Simulation summary

Task: estimate the r2SCAN+rVV10 result for Mo3VSe3Te5 [P3m1].
Answer: lattice constant a 3.470 Å, lattice constant c 27.44 Å, density 7.042 g/cm³ and mean distance to the nearest neighbour 2.624 Å

Experimentally, C26H16 (P-1) has a = 6.292, b = 7.673, c = 16.424 Å (single crystal, 123 K, single-crystal X-ray diffraction, on the paper's own axes).
Task: estimate the r2SCAN+D3(BJ) result for C26H16 [P-1] (at 2 GPa).
Answer: lattice constant a 6.308 Å, lattice constant b 6.825 Å, lattice constant c 15.73 Å, density 1.628 g/cm³, mean distance to the nearest neighbour 1.157 Å and shortest distance from C to its first shell of neighbours 1.081 Å

Task: estimate the HSE06 result for Cs2Cu2Cd2Se3S [Cm] (under uniaxial strain of +2.25% in the [100] direction).
Answer: lattice constant a 14.99 Å, lattice constant b 6.766 Å, lattice constant c 6.026 Å, density 4.819 g/cm³, mean distance to the nearest neighbour 2.589 Å and shortest distance from Cd to its first shell of neighbours 2.592 Å

Q: What does r²SCAN give for Al5N3PAs [R3m] (at p = 5 GPa)?
A: The lattice constant a is 3.330 Å, the lattice constant c is 42.69 Å, the density is 3.436 g/cm³, the mean distance to the nearest neighbour is 2.005 Å, the shortest distance from P to its first shell of neighbours is 2.209 Å and the longest distance from P to its first shell of neighbours is 2.267 Å.

Q: What does r2SCAN+D3(BJ) give for TiSnTaS6 [R3] (biaxially strained by -0.8% in the (0001) plane)?
A: The lattice constant a is 6.140 Å, the lattice constant c is 17.32 Å, the density is 4.755 g/cm³, the mean distance to the nearest neighbour is 2.431 Å, the shortest distance from S to its first shell of neighbours is 2.414 Å and the longest distance from S to its first shell of neighbours is 2.591 Å.

Task: estimate the PBEsol result for Fe6PtPd [C2/m] (P4/mmm order).
Answer: lattice constant a 7.332 Å, lattice constant b 7.311 Å, lattice constant c 3.695 Å, density 10.67 g/cm³ and mean distance to the nearest neighbour 2.585 Å

Task: estimate the r²SCAN result for ordered Sn0.5Ge0.5 [Amm2].
Answer: lattice constant a 5.544 Å, lattice constant b 10.66 Å, lattice constant c 6.278 Å, density 6.850 g/cm³, mean distance to the nearest neighbour 2.730 Å and shortest distance from Sn to its first shell of neighbours 2.760 Å

Task: estimate the r²SCAN result for Ge3Si6C [R3m].
Answer: lattice constant a 3.761 Å, lattice constant c 46.23 Å, density 3.506 g/cm³ and mean distance to the nearest neighbour 2.241 Å

Q: What does r²SCAN give for Pb2Si5C4Ge3 [R3m] (at p = 1 GPa)?
A: The lattice constant a is 3.221 Å, the lattice constant c is 79.30 Å, the density is 5.737 g/cm³ and the mean distance to the nearest neighbour is 2.113 Å.

Q: What does PBEsol give for RuAg2Cu3 [P3m1] (biaxially strained by -1.2% in the (0001) plane)?
A: The lattice constant a is 2.646 Å, the lattice constant c is 13.27 Å, the density is 10.47 g/cm³, the mean distance to the nearest neighbour is 2.583 Å, the shortest distance from Ag to its first shell of neighbours is 2.646 Å and the longest distance from Ag to its first shell of neighbours is 2.863 Å.

Task: estimate the r2SCAN+D3(BJ) result for SnZnSe2 [P3m1].
Answer: lattice constant a 3.991 Å, lattice constant c 15.94 Å, density 5.167 g/cm³, mean distance to the nearest neighbour 2.548 Å, shortest distance from Se to its first shell of neighbours 2.361 Å and longest distance from Se to its first shell of neighbours 2.732 Å

Task: estimate the r²SCAN result for In3Ga2AsSb4 [R3m].
Answer: lattice constant a 4.455 Å, lattice constant c 54.67 Å, density 5.546 g/cm³, mean distance to the nearest neighbour 2.668 Å, shortest distance from As to its first shell of neighbours 2.463 Å and longest distance from As to its first shell of neighbours 2.700 Å

Task: estimate the rVV10 result for C15H26O3S [P1] (at p = 1 GPa) (remark: doubtful: the cell may not be fully relaxed).
Answer: lattice constant a 5.002 Å, lattice constant b 6.194 Å, lattice constant c 12.13 Å, density 1.387 g/cm³ and change in volume -5.669 %

Experimentally, unstrained KErO2 (R-3m) has a = 3.43, c = 18.58 Å. Experimentally, unstrained KErO2 (α-NaFeO2 type, R-3m) has a density of 6.25 g/cm³ (X-ray density).
Task: estimate the PBEsol result for KErO2 [R-3m] (under uniaxial strain of -0.8% in the [0001] direction) (remark: doubtful: the cells may be in different spin or electronic states, so their differences needn't come from the stated change).
Answer: lattice constant a 3.425 Å, density 6.401 g/cm³, mean distance to the nearest neighbour 2.396 Å, shortest distance from K to its first shell of neighbours 2.751 Å, longest distance from K to its first shell of neighbours 2.751 Å and mean transverse strain 0.100 %

Experimentally, SrSiO3 (hexagonal SrSiO3) has a density of 3.65 g/cm³ (single crystal).
Q: What does HSE06 give for cubic perovskite SrSiO3?
A: The lattice constant a is 3.653 Å, the density is 5.578 g/cm³ and the mean distance to the nearest neighbour is 1.978 Å.

When La3NbO7 (Pnma) is measured, a = 7.747, b = 11.149, c = 7.611 Å (diffraction, on the paper's own axes).
Task: estimate the r²SCAN result for weberite-type La3NbO7 [Pnma].
Answer: lattice constant a 7.761 Å, lattice constant b 11.17 Å, lattice constant c 7.683 Å, density 6.198 g/cm³, mean distance to the nearest neighbour 2.156 Å and shortest distance from O to its first shell of neighbours 1.935 Å